1. MgGeN2 (Pmc21, #26): r²SCAN+rVV10 theoretical density 4.46 g/cm^3, E_hull (compound itself excluded from the hull) 38 meV/atom, atomization energy per atom 4.62 eV per atom; vs measured: MgGeN2 (Pna21): density = 4.41 g/cm³ (X-ray density, X-ray powder diffraction)
2. Na3TcO2N2 (C2): r²SCAN+rVV10 theoretical density 3.00 g/cm^3, atomization energy per atom 4.25 eV per atom
3. ScRhH (Pmma, #51): DFT-r2SCAN cell volume per atom 12.0 Å3/atom
4. ThRuP (Pnma): DFT-r2SCAN formation energy per atom -1.04 eV per atom
5. TmRu3B2 (P6/mmm, #191): r²SCAN, at 300 K with vibrations equilibrium volume at 300 K (r2SCAN + phonons) 13.02 Å3/atom; vs measured: volume = 12.97 Å³/atom (diffraction)
6. Os2BeSi (Fm-3m): DFT-r2SCAN theoretical density 14.74 g/cm^3, atomization energy per atom 6.48 eV per atom, density of states at the Fermi level 0.50 per eV per atom
7. SrCd(SeCN)4 (P-1): DFT-r2SCAN magnetic moment per atom 0.00 Bohr magnetons per atom
8. HfSiTe (P-3m1): rev-vdW-DF2 cell volume per atom 22.9 Å3/atom; vs measured: HfSiTe (P4/nmm): volume = 21.84 Å³/atom (diffraction)
9. LiAl(CN2)2 (Pnnm): r²SCAN+D4 min. optical phonon freq. 51 1/cm, highest phonon frequency at Γ with the non-analytical term correction 2327 1/cm, total width Δω of the hyperbolic spectral ranges 551 1/cm, frequency of the softest polar mode 64 1/cm
10. MgAgAs-type DyPdSb: DFT-r2SCAN theoretical density 9.21 g/cm^3, E_hull (compound itself excluded from the hull) -155 meV/atom
11. ZnBe4S5 (I-4, #82), temperature: 300, bands: hse06, carriers: holes, doping: 19: AMSET (r²SCAN's bands fitted to HSE06's, with spin-orbit coupling) Fröhlich scattering fraction for holes in the impurity-free crystal at 300 K 78 %, polar optical phonon scattering rate of holes in the pure crystal at 300 K 29.5 per ps, p-type Seebeck coefficient S (10¹⁹ cm⁻³, 300 K, AMSET) 355 μV/K
12. Mg2NbN3 (Cc): r²SCAN+rVV10 magnetic moment per atom 0.00 Bohr magnetons per atom
13. RbVTeO6 (C2, #5): DFT-r2SCAN high-frequency dielectric constant 4.50, min. optical phonon freq. 45 1/cm, highest phonon frequency at Γ with the non-analytical term correction 969 1/cm, largest principal component of the Born dynamical charge on vanadium 9.27 e, maximum principal refractive index n_max 2.21
14. Cd2SiO4 (I-42m, #121): DFT-r2SCAN conduction-band effective mass 0.36 m₀
15. KLaO2 (P4/nmm, #129): r²SCAN+rVV10 theoretical density 3.79 g/cm^3, E_hull (compound itself excluded from the hull) 162 meV/atom, atomization energy per atom 5.46 eV per atom; vs measured: KLaO2 (α-NaFeO2 type, R-3m): density = 4.68 g/cm³ (powder, directly measured, not X-ray density)
16. CaLaHg4 (P6/mmm, #191): DFT-PBEsol theoretical density 10.86 g/cm^3, density of states at the Fermi level 0.58 per eV per atom